crystal; space group; case; expt.; functional; remark; volume [Å³/atom]
tetragonal hafnium oxide; -; at 3 GPa; HfO2 (P21/c) at ambient pressure: volume 11.53 Å³/atom (diffraction); PET-OMat-S+D3(BJ) (machine-learned potential); -; 10.9
tetragonal Pb2BiNbO6; P4/mmm; -; -; PBE; -; 15.6
rhombohedral MgHgSeTe; R3m; -3% uniaxial strain along [1-100]; -; MACE-MPA-0 (machine-learned potential); -; 31.9
monoclinic Ta2NbN3; Cm; -1% biaxial strain in the (001) plane; -; SevenNet-0 (machine-learned potential); -; 10.9
NaYBi6; P4/mmm; -; -; PET-OMAD-S (machine-learned potential); -; 29.1
rhombohedral sodium yttrium fluoride; R-3m; +1.5% uniaxial strain along [0001]; -; PBE; -; 14.5
rhombohedral Cs2FI; R-3m; at 6 GPa; -; PBE; -; 32.3
monoclinic AlB4P5; Cm; -; -; PET-OMAD-S (machine-learned potential); doubtful: the cell isn't fully relaxed; 13.0
monoclinic ordered Zr0.25Ti0.75O2; P2/m; -; -; LDA; -; 10.7
Zn4SeTe3; R3m; +0.75% uniaxial strain along [0001]; -; PET-MAD-S 1.6 (machine-learned potential); -; 27.2
tetragonal ordered Sc0.5Ga0.5N; P4/mmm; -; -; r2SCAN; -; 10.6
Pd; Fm-3m; at 4.5 GPa; Pd (Fm-3m) at ambient pressure: volume 14.71 Å³/atom (diffraction); revTPSS; -; 14.3